DFT results

Task: estimate the r²SCAN result for TiVN3 (Cc) (remark: without LO-TO splitting).
Answer: top optical phonon 979 cm⁻¹

Q: What does r²SCAN+rVV10 give for LiBr·H2O (Pmma) (remark: without LO-TO splitting)?
A: The top optical phonon is 3511 cm⁻¹.

Task: estimate the r²SCAN+rVV10 result for CsNi2Se3 (R-3m) (remark: without LO-TO splitting).
Answer: top optical phonon 294 cm⁻¹

Q: What does r²SCAN give for NaTiO(AsO4) (Cc) (remark: without LO-TO splitting)?
A: The top optical phonon is 949 cm⁻¹.

Task: estimate the r²SCAN+rVV10 result for CsAlGeSe4 (I-4) (remark: without LO-TO splitting).
Answer: top optical phonon 403 cm⁻¹

Q: What does r²SCAN give for LiLaTa2O7 (I-4m2) (remark: without LO-TO splitting)?
A: The top optical phonon is 923 cm⁻¹.

Q: What does r²SCAN+rVV10 give for beta-PbO (remark: without LO-TO splitting)?
A: The top optical phonon is 443 cm⁻¹.

Task: estimate the r²SCAN result for Na2CaMgF6 (P21/c) (remark: without LO-TO splitting).
Answer: top optical phonon 472 cm⁻¹

Task: estimate the r²SCAN+rVV10 result for LaGaN2 (I-42d) (remark: without LO-TO splitting).
Answer: top optical phonon 651 cm⁻¹

Q: What does r²SCAN give for Bi2Be2O5 (C2/c) (remark: without LO-TO splitting)?
A: The top optical phonon is 837 cm⁻¹.

Q: What does r²SCAN give for o-MgB12C2 (remark: without LO-TO splitting)?
A: The top optical phonon is 1241 cm⁻¹.

Q: What does r²SCAN give for NaLi2Br3 (Cmc21) (remark: without LO-TO splitting)?
A: The top optical phonon is 331 cm⁻¹.

Task: estimate the r²SCAN+rVV10 result for VO2F (Cc) (remark: without LO-TO splitting).
Answer: top optical phonon 1040 cm⁻¹

Task: estimate the r²SCAN result for LuZrF7 (P21) (remark: without LO-TO splitting).
Answer: top optical phonon 642 cm⁻¹

Experiment gives Li3PO4 (Pmn21) a highest zone-centre phonon of 1093 cm⁻¹ (powder, infrared absorption).
Task: estimate the r²SCAN+rVV10 result for β-Li3PO4 (remark: without LO-TO splitting).
Answer: top optical phonon 1056 cm⁻¹

Q: What does r²SCAN give for Ba3Ga3Ge2TaO14 (P321) (remark: without LO-TO splitting)?
A: The top optical phonon is 827 cm⁻¹.

Task: estimate the r²SCAN+rVV10 result for PI3 (P63) (remark: without LO-TO splitting).
Answer: top optical phonon 302 cm⁻¹

Task: estimate the r²SCAN+rVV10 result for Na2SnSe3 (Cc) (remark: without LO-TO splitting).
Answer: top optical phonon 270 cm⁻¹

Q: What does r²SCAN give for TlPt2S3 (P-3m1) (remark: without LO-TO splitting)?
A: The top optical phonon is 352 cm⁻¹.

Task: estimate the r²SCAN+rVV10 result for CsBi3Se5 (Pnma) (remark: without LO-TO splitting).
Answer: top optical phonon 200 cm⁻¹

Task: estimate the r²SCAN+rVV10 result for LiPbLaSe3 (Imm2) (remark: without LO-TO splitting).
Answer: top optical phonon 184 cm⁻¹

Q: What does r²SCAN give for TaO2I (Cmcm) (remark: without LO-TO splitting)?
A: The top optical phonon is 789 cm⁻¹.

Q: What does HSE give for KLaO2 (R-3m) (remark: without LO-TO splitting)?
A: The top optical phonon is 426 cm⁻¹.

Task: estimate the r²SCAN result for PbLaO2Cl (P21/m) (remark: without LO-TO splitting).
Answer: top optical phonon 458 cm⁻¹